When orthorhombic Mn-Pd compound MnPd2 (#71) is calculated with OFR2 (remark: not the ground state), the volume per atom is 14.6 Å³/atom.
When tetragonal HgCu2I4 (uniaxial [001] strain of -3%) is calculated with MACE-MPA-0+D3(BJ) (machine-learned potential), the volume per atom is 31.9 Å³/atom. Measurements on unstrained HgCu2I4 (I-42m) find a volume of 32.45 Å³/atom (diffraction).
We ran PBEsol on beta-AlAgO2 and found that its volume per atom is 12.6 Å³/atom. When AlAgO2 (Pna21) is measured, the volume is 12.73 Å³/atom (diffraction).
When CoIn4 (I4/mmm) is calculated with PBEsol, the volume per atom is 22.3 Å³/atom.
We ran PET-MAD-S 1.6 (machine-learned potential) on Ba3SrHf4O12 (Amm2) (+3.6% biaxial strain in the (001) plane) (remark: doubtful) and found that its volume per atom is 15.1 Å³/atom.
We ran SevenNet-0 (machine-learned potential) on In5P2As3 (C2) and found that its volume per atom is 28.1 Å³/atom.
When orthorhombic Zr-Ru-Cu compound Zr4RuCu (#65) is calculated with r²SCAN, the volume per atom is 19.2 Å³/atom.
When rhombohedral AuYSTe (#166) is calculated with LDA, the volume per atom is 23.9 Å³/atom.
We ran r²SCAN+SOC on orthorhombic In4GaP4Bi (#44) and found that its volume per atom is 26.8 Å³/atom.
We ran LDA on cubic Lu-Cu-In compound LuCu4In (#216) and found that its volume per atom is 14.2 Å³/atom.
When monoclinic Pd-Cu compound PdCu2 (#12) (uniaxial [100] strain of +2.4%) is calculated with SOGGA, the volume per atom is 12.4 Å³/atom.
When LN-type SnZnO3 is calculated with PBEsol, the volume per atom is 11.3 Å³/atom.